Formula & Space group & Case & Theory & Remark & Result & lab value \\
\hline
Ba1 Cd1 F1 P1 & P4/nmm & - & hybrid DFT (HSE06) & - & net magnetic moment μ 0.00 μB per atom & - \\
B3 Mn8 Si2 & Pmmn & - & DFT (r2SCAN) & - & theoretical density 6.23 g/cm3; decomposition energy ΔE_d (compound minus competing phases) 65 meV per atom; cohesive energy (E_coh) 4.45 eV atom⁻¹; N(E_F) 0.37 per eV per atom & - \\
Fe4 Mo4 Si7 & I4/mmm & - & DFT (r2SCAN) & - & theoretical density 7.09 g/cm3; decomposition energy ΔE_d (compound minus competing phases) 53 meV per atom; cohesive energy (E_coh) 5.24 eV atom⁻¹; N(E_F) 0.47 per eV per atom & - \\
Sr4Bi2O & I4mm & - & GW (G₀W₀@HSE06) & - & theoretical band gap E_g 1.97 eV & - \\
Ni4 Pd1 & I4/mmm & - & DFT (r2SCAN) & - & magnetisation μ_0M computed with the r²SCAN functional 0.68 T & - \\
Ag2CuTaTe4 & P-42m & - & r2SCAN+rVV10 & - & volume 29.7 Å^3/atom & - \\
cubic perovskite LaGaO3 & - & - & DD-r2SCANH with spin-orbit coupling & - & energy by which the lowest direct gap exceeds the band gap with the DD-r2SCANH functional 0.22 eV & - \\
Ga2 Mg2 N4 Sr1 & C2/m & - & DFT (r2SCAN) & - & bulk modulus B_0 127 GPa & - \\
Al1 As1 Ga2 S1 Se2 & Cm & - & r2SCAN+rVV10 & - & theoretical density 4.39 g/cm3; cohesive energy (E_coh) 3.77 eV atom⁻¹ & - \\
Ni1 Ru6 Ta5(112) & Immm & no spin & DFT (r2SCAN) & - & surface formation energy 2.55 J m-2 & - \\
zinc-blende ZnS & F-43m & - & HSEsol & - & volume 19.3 Å^3/atom & volume 19.84 Å³/atom (diffraction) \\
YSc2Al & P4/mmm & reaction: uptake_N2 & the RPA on a reaction (on r2SCAN's orbitals, with some energies from r2SCAN) & from its rivals & energy released by reactive uptake of N2 in the random-phase approximation 9.05 eV per molecule & - \\
Cl2 Zn1 & I-42d & - & hybrid DFT (HSE06) & - & theoretical min. direct gap 5.66 eV & - \\
MnFe5Co6 & Immm & - & r2SCAN+DMFT at 600 K with a fixed double counting, paramagnetic & - & DMFT gap in the paramagnetic phase 0.0 eV; instantaneous local moment from dynamical mean-field theory 3.483 Bohr magnetons; long-time μ_loc (DMFT) 3.25 Bohr magnetons & - \\
FePt2Be & P4/mmm & (001) surface & DFT (r2SCAN) & - & surface formation energy 2.07 J m-2 & - \\
Bi1 Pt2 Tl1 & P-6m2 & - & HSE06 with spin-orbit coupling & - & SOC-induced band gap narrowing (HSE06) 0.00 eV; non-SOC HSE06 bandgap 0.00 eV & - \\
In1 Pt2 Y1 & Fm-3m & - & r2SCAN+rVV10 & - & formation energy from the elements -0.98 eV atom⁻¹ & - \\
O3 V2 & C2/c & start: r²SCAN & spin-polarised G₀W₀@r2SCAN & - & energy of the lowest unoccupied d state above the CBM (G0W0 from r2SCAN) 0.00 eV & - \\
Au7 Pd3(11-2) & C2/m & - & DFT (r2SCAN) & - & electron work function 5.24 eV & - \\
H6 Li2 O6 Sn1(10-11) & P-31m & - & DFT (r2SCAN) & perhaps lowered by a distortion & surface formation energy 0.18 J m-2 & - \\
Li2 Mg1 Se4 Sn1 & I-4 & - & DFT (r2SCAN) & - & bulk modulus B_0 33 GPa & - \\
Ti3Tc2Sn & P-3m1 & - & DFT (r2SCAN) & - & formation energy from the elements -0.53 eV atom⁻¹ & - \\
O2 Sb1 Y2 & I4/mmm & - & DFT (r2SCAN) & - & volume 19.6 Å^3/atom & - \\
Ca2PH & R-3m & - & DFT (r2SCAN) & - & modulus of rigidity 18 GPa; Young's modulus E 46 GPa & - \\
Cu1 Sn3 Zr5(10-12) & P63/mcm & - & DFT (r2SCAN) & - & surface formation energy 1.63 J m-2 & - \\
Cu2 I6 Tc1 & R-3 & - & hybrid DFT (HSE06) & - & theoretical min. direct gap 1.32 eV & - \\
AgGaTeSe & I212121 & - & hybrid DFT (HSE06) & - & theoretical min. direct gap 1.33 eV & - \\
Mg1 O3 Pt1 & R3c & - & DFT (r2SCAN) & - & volume 10.5 Å^3/atom & - \\
B6 Co20 V3 & Fm-3m & - & PBEsol+DMFT at 600 K with a fixed double counting, paramagnetic & - & DMFT gap in the paramagnetic phase 0.0 eV; mass renormalisation factor within DMFT 1.71; Sommerfeld coefficient γ per formula unit from DMFT 245.6 mJ/(mol K²); max. local √⟨m_z²⟩ (DMFT) 1.87 Bohr magnetons; largest screened local moment along one axis from paramagnetic DMFT 0.50 Bohr magnetons & - \\
Al3 B1 C1(10-10) & P63/mmc & - & DFT (r2SCAN) & - & ionization potential 3.88 eV & - \\
Ti3CuO & Cmcm & - & DFT (r2SCAN) & - & theoretical density 5.71 g/cm3; decomposition energy ΔE_d (compound minus competing phases) 27 meV per atom; cohesive energy (E_coh) 5.39 eV atom⁻¹; N(E_F) 0.74 per eV per atom & - \\
Al2 B2 Co3 & Cmmm & - & DFT (r2SCAN) & - & theoretical density 6.20 g/cm3; decomposition energy ΔE_d (compound minus competing phases) 46 meV per atom; cohesive energy (E_coh) 5.16 eV atom⁻¹; N(E_F) 0.29 per eV per atom & - \\